- magnesium metagermanate ilmenite, pressure: 2.5 GPa: r2SCAN volume per atom 10 A^3/atom; vs measured: MgGeO3 (R-3) at ambient pressure: volume 9.67 Å³/atom (diffraction)